{"compound": "BN", "space_group": "No. 187", "system": "sheet, 1 layer", "method": "rev-vdW-DF2", "ionization energy [eV]": 5.98}
{"compound": "diamond cubic Si", "space_group": "Fd-3m", "system": "(111) surface, 15.8 Å film, hydrogen-capped", "method": "DFT (PBEsol)", "ionization energy [eV]": 4.71}
{"compound": "GeHfO₄", "space_group": "No. 15", "method": "DFT (PBE)", "lattice constant a [Å]": 6.928, "lattice constant b [Å]": 10.62, "lattice constant c [Å]": 4.899}
{"compound": "BiSbSeTe₂", "space_group": "No. 8", "system": "substitutional Cl impurity at the Se site (Cl_Se) (3-fold site), 1 in 6", "method": "PBE+D3(BJ)", "theoretical gap between filled and empty levels [eV]": 0.000}
{"compound": "(001) Co₂Fe₂Mn surface", "space_group": "No. 12", "system": "13.6 Å film", "method": "DFT (PBE)", "mean distance to the nearest neighbour [Å]": 2.419, "distance between the film's outermost nuclei [Å]": 12.43, "shortest distance between two atoms [Å]": 2.353}
{"compound": "HfPtS4", "space_group": "P2/m", "method": "PBE+D3(BJ)", "remark": "doubtful: the cell's symmetry or starting geometry may have kept it from a lower structure", "hole mass (harmonic mean over directions) [m_e]": 0.571}
{"compound": "Pb2SSe", "space_group": "R-3m", "system": "(11-20) surface, 8.5 Å film", "method": "DFT (PBE)", "theoretical smallest direct gap [eV]": 1.264, "measured": "bulk PbS0.5Se0.5 (alloy, Fm-3m): band gap 0.33 eV (300 K)"}
{"compound": "(11-20) WC-type CTa surface", "system": "7.6 Å film", "method": "DFT (PBE)", "remark": "doubtful: it includes the strain energy of another functional's geometry", "surface energy [J/m²]": 2.60, "measured": "CTa (phase not stated): mean surface energy 1.29 J/m² (1373 K)"}